B3LYP run on BeAlSiO4(OH) in P21/c finished: theoretical direct gap Eg^dir = 7.91 eV
SCAN run on chalcopyrite ZnGeAs2 in I-42d finished: volume = 22 Å^3/atom [expt.: volume 22.40 Å³/atom (diffraction)]
AM05 run on sphalerite-type CdSe finished: isotropic modulus of rigidity = 16.4 GPa, polycrystalline Young's modulus E = 44.3 GPa, polycrystalline Poisson's ratio ν = 0.350, single-crystal elastic constant C11 = 61.9 GPa, single-crystal elastic constant C12 = 42.8 GPa, single-crystal elastic constant C13 = 42.8 GPa [expt.: CdSe (F-43m): Young's modulus 53 GPa (film, on GaSb (211)B substrate, nanoindentation); CdSe (P63mc): shear modulus 15 GPa (polycrystal, 298 K), Poisson's ratio 0.37]
B3LYP run on cubic vacancy-ordered double perovskite Rb2TeI6, structure relaxed with r2SCAN+rVV10 finished: theoretical band gap = 2.1 eV [expt.: Rb2TeI6 (P4/mnc): optical gap 1.46 eV (300 K, diffuse reflectance)]
RPBE run on Nb2SnC MAX phase finished: volume = 16 Å^3/atom
MS2 run on cubic SiP2O7 in Pa-3 (remark: without LO-TO splitting) finished: highest optical phonon frequency at Γ = 1354 cm⁻¹ [expt.: highest zone-centre phonon 1234 cm⁻¹ (cubic, polycrystal, Ag mode, Raman spectroscopy)]
r2SCAN0 run on rock-salt LiBr finished: lattice parameter along the a axis = 5.465 angstrom [expt.: a = 5.49 Å (298 K)]
r2SCAN-L run on orthorhombic Cs2Cd3Te4 in Ibam finished: lattice parameter along the a axis = 6.790 angstrom, lattice constant b = 13.233 angstrom, lattice constant c = 15.660 angstrom [expt.: a = 6.667, b = 13.01, c = 15.39 Å (diffraction, on the paper's own axes)]